| crystal | symmetry | system | theory | remark | result | observed |
|---|---|---|---|---|---|---|
| silver copper bromide (AgCu$_2$Br$_3$) | I$\bar{4}$m2, No. 119 | - | PET-OMat-S (machine-learned potential) | without LO-TO splitting | highest Γ-point phonon frequency 151 cm^-1 | - |
| Sc2InAlGaN5 | Cm | +3% biaxial strain in the (001) plane | LDA | - | calculated smallest direct gap 1.824 eV | - |
| KSrCO$_3$F | P$\bar{6}$m2, No. 187 | - | r2SCAN | doubtful | m$_h$* (harmonic average over directions) 1.988 mₑ | - |
| ScN | Fm-3m | -1% uniaxial strain along [111] | MACE-MPA-0 (machine-learned potential) | - | average volume per atom 11.4 Å³/atom | unstrained ScN (Fm-3m): volume = 10.94 Å³/atom (diffraction) |
| sodium iron oxide (NaFeO$_2$) | C2/m, No. 12 | biaxial ε$_∥$ = +2.4%, (100) plane | SevenNet-l3i5 (machine-learned potential) | - | average volume per atom 11.3 Å³/atom | unstrained NaFeO2 (Pna21): volume = 13.60 Å³/atom (diffraction) |
| tantalum vanadium nitride (TaVN) | P3m1, No. 156 | - | PBE | - | ρ 11.19 g/cm3; mean nearest-neighbor separation 2.072 Å; cell length a 3.012 Å; c 4.644 Å; average V-site bond length (3 nearest neighbors) 2.028 Å | - |
| delta3-MoN | - | biaxial ε$_∥$ = -1%, (0001) plane | PBEsol | - | mean density of states in a window of roughly ±0.4 eV centred on E$_F$ 0.413 states/eV per atom; total energy per atom referenced to zero strain 4.630 meV/atom; mean in-plane stress (negative in compression) -6.653 GPa | - |
| lead zirconium titanium oxide (Pb$_2$ZrTiO$_6$) | Amm2, No. 38 | - | PBE | - | cell length a 8.011 Å; length of lattice vector b 5.851 Å; c 6.058 Å; ρ 7.597 g/cm3; mean nearest-neighbor separation 2.026 Å | - |
| HfWO5 | Pmma | at 10 GPa | PET-MAD-S 1.6 (machine-learned potential) | without LO-TO splitting | highest Γ-point phonon frequency 1046 cm^-1 | - |
| NbPtS2Se2 | P2/m | - | PBE+D3(BJ) | - | mean density of states in a window of roughly ±0.2 eV centred on E$_F$ 0.648 states/eV per atom | - |
| zirconium titanium oxide (ZrTi$_3$O$_8$) | P$\bar{4}$m2, No. 115 | biaxial ε$_∥$ = -2.4%, (110) plane | GLLB-SC | doubtful | m$_h$* (harmonic average over directions) 2.502 mₑ | - |
| SnBiSbTe$_4$ | - | 2D sheet, -3% in-plane biaxial strain | WC | doubtful | m$_e$* 0.24 mₑ | - |
| La2ScGaO6 | Fm-3m | at 15 GPa | MACE-MPA-0 (machine-learned potential) | - | average volume per atom 11.8 Å³/atom | - |
| sodium gadolinium iron oxide (NaGd$_4$FeO$_8$) | Cmmm, No. 65 | - | PBE+U | - | average volume per atom 13.2 Å³/atom | - |
| Zn2SnSiO6 | R3 | +1.2% biaxial strain in the (0001) plane | rigid-ion Morse (force field) | - | average volume per atom 10.3 Å³/atom | - |
| nickel silicide (NiSi) | P6$_3$/mmc, No. 194 | initially NiAs-type | PBE | - | ΔH$_f$ -0.40 eV/atom | NiSi (Pnma): formation enthalpy = -20.6 kcal/mol (298 K) |
| TiSi$_2$O$_6$ | C2, No. 5 | uniaxial strain ε = +1.6% along [010] | GLLB-SC | - | m$_h$* (harmonic average over directions) 3.162 mₑ | - |
| CdHgZnTe3 | P3m1 | - | Stillinger-Weber (force field) | - | average volume per atom 31.9 Å³/atom | - |
| Ru2Co2PtSi10 | R3m | - | PBEsol | - | ΔH$_f$ -0.47 eV/atom | - |
| strontium lead titanium oxide (Sr$_2$PbTiO$_6$) | P4/mmm, No. 123 | - | PBEsol | - | incompressibility 151 GPa | - |
| D022 NbPd$_3$ | - | - | LAK | - | mean density of states in a window of roughly ±0.2 eV centred on E$_F$ 0.500 states/eV per atom; ⟨v$_F$⟩ 4.453 10⁵ m/s | - |
| cesium lithium antimonide (CsLi$_2$Sb) | Fm$\bar{3}$m, No. 225 | - | r2SCAN | - | ΔH$_f$ -0.44 eV/atom | - |
| MnPTe$_3$ | - | 2D sheet | HSE06 | - | maximum local spin moment 4.368 μ_B | - |
| Na$_2$CaH$_2$Cl$_2$ | P4/mmm, No. 123 | - | r²SCAN+D3(BJ) | - | m$_e$* 0.63 mₑ | - |
| CoFe intermetallic | Cmmm, No. 65 | biaxial ε$_∥$ = -1%, (001) plane | PBE | - | mean density of states in a window of roughly ±0.2 eV centred on E$_F$ 0.862 states/eV per atom; spin polarization near E$_F$ -63.42 %; maximum local spin moment 2.599 μ_B; total energy per atom referenced to zero strain 2.784 meV/atom; mean in-plane stress (negative in compression) -3.957 GPa | unstrained CoFe (Pm-3m): ordered moment = 2.9 μB (for Fe, ordered alloy, neutron diffraction and magnetometer) |
| AgCuPdGe | F-43m | - | WC | - | mean density of states in a window of roughly ±0.2 eV centred on E$_F$ 0.386 states/eV per atom; ⟨v$_F$⟩ 7.444 10⁵ m/s | - |
| PbZnTe2 | R-3m | - | PBE | - | ΔH$_f$ -0.25 eV/atom | - |
| wurtzite GeC | P6$_3$mc, No. 186 | under 1.5 GPa | GW (G0W0 from PBEsol) | - | calculated band gap E$_g$ 3.19 eV | - |
| Sb$_2$S$_3$ | - | 2D sheet, ε = +1.6% along the shortest lattice translation, zero transverse strain | SCAN | - | IP 6.12 eV | - |
| Nd8Co4O17 | C2 | - | PBE+U | - | average volume per atom 12.9 Å³/atom | - |
| α-GeTe | R3m, No. 160 | under 4.5 GPa | SCAN | doubtful: the gap is so narrow that the bands may be crossed or inverted | calculated band gap E$_g$ 0.07 eV | GeTe (R3m) at ambient pressure: optical gap = 0.8 eV (crystalline, approximate absorption edge, probably Burstein-shifted above the true gap) |
| indium gallium phosphide (InGaP$_2$) | Pmn2$_1$, No. 31 | biaxial ε$_∥$ = -1.5%, (001) plane | GFN1-xTB (tight binding) | - | average volume per atom 23.7 Å³/atom | - |